crystal; symmetry; system; functional; remark; result; experiment
LiCu7O4; C2/m; -; DFT (PBEsol); without LO-TO splitting; highest optical phonon frequency at Γ 749 1/cm; -
InN; F-43m; at 4.5 GPa; DFT (PBE); -; cell volume per atom 15.6 Å3/atom; InN (P63mc) at ambient pressure: volume = 15.39 Å³/atom (diffraction)
Ca2SnO4; Pbam; -1.5% uniaxial strain along [001]; PET-MAD-S 1.6+D3(BJ) (machine-learned potential); -; cell volume per atom 12.8 Å3/atom; unstrained Ca2SnO4 (Pbam): volume = 13.02 Å³/atom (diffraction)
ordered SnS0.5Se0.5; P3m1; -; WC; without LO-TO splitting; highest optical phonon frequency at Γ 213 1/cm; -
ordered Ti0.5Hf0.5C; R-3m; -; DFT (PBEsol); -; cell volume per atom 11.1 Å3/atom; -
2H-tungsten(IV) selenide; -; +3.6% biaxial strain parallel to (0001); GFN1-xTB (tight binding); -; calculated lowest direct bandgap 1.495 eV; unstrained WSe2 (P63/mmc): smallest direct gap = 1.62 eV (spectroscopic ellipsometry)
In6GaAlN8; Pm; -; GFN1-xTB (tight binding); -; lowest Γ-point phonon frequency excluding acoustic modes (imaginary reported as negative) 48.18 1/cm; -
Ni3Cu; I4/mmm; +3% uniaxial strain along [110]; SevenNet-l3i5 (machine-learned potential); -; cell volume per atom 11.1 Å3/atom; -
TiMoN2; P-6m2; +2% biaxial strain in the (0001) plane; DFT (PBEsol); -; "DOS within ~0.2 eV of EF 0.389 states/eV per atom; Fermi velocity averaged over the Fermi surface 1.963 10⁵ m/s; energy relative to the unstrained structure 17.51 meV/atom; average of the two in-plane principal stresses (tension taken as positive) 14.04 GPa"; -
TaSiC2; P3m1; -; DFT (PBE); -; "length of lattice vector a 3.219 angstrom; unit-cell edge length c 22.15 angstrom; ρ_calc 7.789 g/cm3; ⟨dNN⟩ 1.973 angstrom; distance from carbon to the closest atom in its first coordination shell 1.927 angstrom; first-shell C bond distance (max.) 2.183 angstrom"; -
AlB3N4; C2/m; pressurized to 4 GPa; r2SCAN+D3(BJ); -; calculated lowest direct bandgap 2.698 eV; -
BeSiCSe; -; sheet, in the BeSiCTe lattice; DFT (PBE); -; "⟨dNN⟩ 1.989 angstrom; thickness between the outermost atoms 3.224 angstrom; average distance from the Se site to its 3 nearest neighbors 2.444 angstrom"; -